vdW-DF-cx gives Ti2Ga [P6_3/mmc, No. 194] a volume of 15.7 Å³/atom. Experiment gives Ti2Ga (P63/mmc) a volume of 16.15 Å³/atom (diffraction).
optB86b-vdW gives V5Si3 (pentavanadium trisilicide) [I4/mcm, No. 140] a volume of 12.9 Å³/atom. Experiment gives it a volume of 13.21 Å³/atom (diffraction).